BaZnFeF7 (P21/c): calculated and measured properties

### Volume
| source | value | notes |
|---|---|---|
| r2SCAN+U | 13.19 Å³/atom | calculated |
| expt. | 13.37 Å³/atom | 293 K, diffraction |